Calculated properties

At the PBEsol level, Ga4Al2PBi5 in R3, no. 146 shows a V/N of 29.4 Å^3/atom.
According to r²SCAN+D3(BJ)-ATM, Sr2P2O7 (strontium pyrophosphate) in C2/m, no. 12 has a V/N of 14.6 Å^3/atom. Measurements on Sr2P2O7 (Pna21) find a volume of 14.42 Å³/atom (diffraction).
At the MS0 level, La6Hf2Sc in Immm shows a V/N of 30.3 Å^3/atom.
According to MACE-MPA-0 (machine-learned potential), Zn7S3Te3Se in Cm, no. 8 has a V/N of 24.6 Å^3/atom.
According to PET-MAD-S 1.6 (machine-learned potential), Sn2Ge3Si in Cm, no. 8 has a V/N of 26.1 Å^3/atom.
According to SOGGA11, CsKTe in P4/nmm, no. 129 (remark: doubtful: it relaxed to a cell whose proportions differ from the given one's by over 8%) has a V/N of 58.4 Å^3/atom.
At the SevenNet-l3i5 (machine-learned potential) level, HgTlInPbBr4 in Cm (remark: doubtful: it relaxed to a cell whose proportions differ from the given one's by over 8%) shows a V/N of 39.5 Å^3/atom.
At the HSE06 level, Rb2PdSSe in Cmc2_1, no. 36 shows a V/N of 29.1 Å^3/atom.
At the PET-MAD-S 1.6 (machine-learned potential) level, ZrTiZnGa in I-4m2, no. 119 shows a V/N of 16.9 Å^3/atom.
At the PET-MAD-S 1.6+D3(BJ) (machine-learned potential) level, ordered MoSe1.6Te0.4 in Cm, no. 8 shows a V/N of 21.7 Å^3/atom.
At the WC level, Sr2SnO4 (strontium orthostannate) in Cmce, no. 64 shows a V/N of 15.1 Å^3/atom.
According to PBEsol, La4Co3PdGe4N4 in I-42m, no. 121 has a V/N of 15.9 Å^3/atom.